Volume, by material and method

C7H6N4Zn (C2/c). Calculations give 11.68 Å³/atom with r2SCAN+rVV10. Measurements give 12.12 Å³/atom (298 K, diffraction).

C6H18AsCl2NSi2 (P-1). Calculations give 11.12 Å³/atom with r2SCAN+rVV10. Experiment gives 11.81 Å³/atom (173 K, diffraction).

SrGd2O4 (Pnma). Calculations give 15.13 Å³/atom with DFT (r2SCAN), 15.19 Å³/atom with hybrid DFT (HSE06), 15.59 Å³/atom with PBE+U and 14.9 Å³/atom with r2SCAN+rVV10. Measurements give 15.12 Å³/atom (diffraction).

NaInW2O8 (P2/c). Calculations give 12.14 Å³/atom with r2SCAN+rVV10, 12.42 Å³/atom with hybrid DFT (HSE06), 12.29 Å³/atom with the RPA on the volume (on PBEsol's orbitals), 12.34 Å³/atom with DFT (r2SCAN) and 12.41 Å³/atom with PBE0. In the lab it is 12.27 Å³/atom (diffraction).

hureaulite (Mn5(HPO4)2(PO4)2·4H2O). Calculations give 9.72 Å³/atom with r2SCAN+U. In the lab it is 9.71 Å³/atom (298 K, diffraction).

La21Fe8C12Bi7 (Fm-3m). Calculations give 24.03 Å³/atom with DFT (r2SCAN). Experiment gives 23.34 Å³/atom (293 K, diffraction).

melilite-type Sm2Be2GeO7. Calculations give 11.28 Å³/atom with r2SCAN+rVV10 and 11.38 Å³/atom with DFT (r2SCAN). Experiment gives 11.47 Å³/atom (diffraction).

Ba2SiO4 (Pnma). Calculations give 18.7 Å³/atom with DFT (r2SCAN). In the lab it is 15.84 Å³/atom (diffraction).

L12 Pt3Sn (Pm-3m). Calculations give 16.74 Å³/atom with DFT-PBE, 15.76 Å³/atom with DFT (LDA), 16.85 Å³/atom with optB88-vdW, 16.2 Å³/atom with vdW-DF-cx and 16.77 Å³/atom with SevenNet-0 (machine-learned potential). Measurements give 16.00 Å³/atom (diffraction).

CsLi7(P2O7)2 (P-1). Calculations give 12.02 Å³/atom with DFT (r2SCAN). Measurements give 12.04 Å³/atom (293 K, diffraction).

La5Sn4 (Pnma). Calculations give 33.72 Å³/atom with DFT (r2SCAN). In the lab it is 32.83 Å³/atom (diffraction).

CuCdVO4 (Cmcm). Calculations give 12.54 Å³/atom with r2SCAN+U, 12.31 Å³/atom with r2SCAN+rVV10, 12.71 Å³/atom with r2SCAN-L, 12.01 Å³/atom with DFT (LDA) and 12.47 Å³/atom with DFT (r2SCAN). Experiment gives 12.72 Å³/atom (diffraction).